| Compound | Space group | Case | Theory | Calculated VBM–CBM gap [eV] | experimental value |
|---|---|---|---|---|---|
| Cs2SO4 | Pnma | - | r²SCAN0 | 8.26 | - |
| TaCo3B2 | R-3m | - | r2SCAN meta-GGA | 0.00 | - |
| TaI3Br | P-1 | - | HSE06 hybrid DFT | 1.57 | - |
| BeHPO4·H2O | Cc | - | HSE06 hybrid DFT | 7.42 | - |
| CuScSe2 | P3m1 | - | HSE06 hybrid DFT | 1.54 | - |
| La2In3Sn3 | Pmmm | - | r2SCAN meta-GGA | 0.00 | - |
| NaPO3NH3 | P63 | - | HSE06 hybrid DFT | 7.06 | - |
| cubic perovskite RbSnI3 | - | - | HSE06 hybrid DFT | 0.46 | - |
| Tl3VS4 | I-43m | - | HSE06 hybrid DFT | 2.82 | band gap = 1.8 eV |
| chalcopyrite GaAlAs2 | I-42d | - | HSE06 hybrid DFT | 2.09 | - |
| Li7N2Cl | R-3m | - | DD-r²SCANH | 3.40 | - |
| SrTiN2 | P4/nmm | - | HSE06 hybrid DFT | 1.99 | band gap = 1.63 eV (polycrystal, optical absorption edge) |
| InSiI5 | P2/c | - | r²SCAN+rVV10 | 1.75 | - |
| IrTeBr | Pmmn | - | HSE06 hybrid DFT | 0.17 | - |
| BaPbO2 | Fdd2 | - | rev-vdW-DF2 | 2.12 | - |
| CsMnFe3F12 | R3m | - | r2SCAN meta-GGA | 0.29 | - |
| K5Na3Pt4As8 | Pmm2 | start: r²SCAN | GW (G0W0@r²SCAN) | 0.67 | - |
| Na2LuBiS4 | P2/m | - | HSE06 hybrid DFT | 2.78 | - |
| BaThO3 | R3c | - | r2SCAN meta-GGA | 4.47 | - |
| NbI2Cl2 | Immm | - | DD-r²SCANH with spin-orbit coupling | 2.17 | - |
| RbMnBr4 | R-3 | - | DFT (PBE) | 1.05 | - |
| IF3 | Pnma | - | HSE06 hybrid DFT | 3.58 | - |
| Tl2ZnSiSe4 | I-42m | - | r²SCAN+rVV10 | 0.78 | - |
| RbInH2 | Cmcm | - | HSE06 hybrid DFT | 1.47 | - |